Compound & Symmetry & Case & Theory & Result & observed \\
\hline
TiNi$_2$Na$_2$O$_5$ & Cm, no. 8 & - & r²SCAN+U & density 4.76 g/cm³; energy above competing phases 74 meV/atom & - \\
MgTiNi2Sb2 & I-42d, #122 & - & PBE & calculated least direct gap 0.36 eV & MgTiNi2Sb2 (alloy, F-43m): band gap 0.22 eV (thermal activation of electrical conductivity) \\
AlGa$_2$Co$_4$Mn & I4/mmm, no. 139 & - & r²SCAN & net magnetic moment 0.6 μB per atom & - \\
AgCa$_5$Li$_2$ & P4/mmm, no. 123 & - & PBE & density 2.07 g/cm³; energy above competing phases 30 meV/atom; cohesive energy 1.99 eV/atom; states at Fermi level 0.96 per eV per atom & - \\
Ba3Hf2GeO9 & P-3m1 & - & r²SCAN & calculated least direct gap 4.81 eV & - \\
Ni$_2$Si$_7$P$_7$ & C2, no. 5 & - & PBE & formation energy -0.2 eV per atom & - \\
Pt$_2$LaGe & P6$_3$/mmc, no. 194 & - & r²SCAN+rVV10 & volume 21 Å³ per atom & - \\
Fe$_2$B$_3$O$_8$H & Fmm2, no. 42 & - & r²SCAN+U & calculated least direct gap 2.11 eV & - \\
RbAsF$_6$ & R$\bar{3}$, no. 148 & - & PBE & volume 24 Å³ per atom & - \\
AlNiNa$_2$O$_4$ & C2/m, no. 12 & - & r²SCAN+U & volume 10 Å³ per atom & - \\
ZnMnThGe$_2$ & P4$_2$/mmc, no. 131 & - & r²SCAN & volume 19 Å³ per atom & - \\
ilmenite BiNaO$_3$(0001) surface & - & against: water & HSE06, with the vacuum from r²SCAN & ionisation energy by HSE06 6.90 eV; electron affinity by HSE06 4.25 eV & - \\
NaC6 & P63/mmc & - & r²SCAN+rVV10 & density 2.18 g/cm³; energy above competing phases 18 meV/atom; cohesive energy 6.75 eV/atom; states at Fermi level 0.23 per eV per atom & - \\
In2PS & Amm2 & - & r²SCAN & net magnetic moment 0.0 μB per atom & - \\
KUOsO6 & F-43m & - & HSE06 & band gap by HSE06 1.19 eV & - \\
NaV2F6 & P-31c & - & r²SCAN+U & volume 12 Å³ per atom & - \\
NiRbF$_4$ & P4/mmm, no. 123 & - & r²SCAN+U & largest atomic moment 0.87 μB; magnetisation 0.00 T; lead of parallel spins over the best other order -5 meV per magnetic atom & - \\
PbNaKBr$_4$ & Imma, no. 74 & - & r²SCAN & net magnetic moment 0.0 μB per atom & - \\
anti-K2NiF4-type K$_4$OBr$_2$ & - & - & HSE06 & calculated band gap 2.2 eV & - \\
SnPtTe & Pca2$_1$, no. 29 & - & r²SCAN+rVV10 & density 10.59 g/cm³; energy above competing phases -100 meV/atom; cohesive energy 4.61 eV/atom & - \\
Tc$_2$PbO$_6$ & P4/mmm, no. 123 & - & r²SCAN & formation energy -1.5 eV per atom & - \\
TlMn$_2$SbTe & P4/nmm, no. 129 & - & r²SCAN & spin polarisation of a current along its best direction 0.0 %; largest altermagnetic splitting 0.00 eV; mean altermagnetic splitting 0.000 eV & - \\
Hf$_6$Sc$_2$Th & C2/m, no. 12 & spin-restricted & r²SCAN & volume 24 Å³ per atom & - \\
ScPt2Al & Pnma & - & r²SCAN & density 11.43 g/cm³; cohesive energy 5.92 eV/atom; states at Fermi level 0.457 per eV per atom & - \\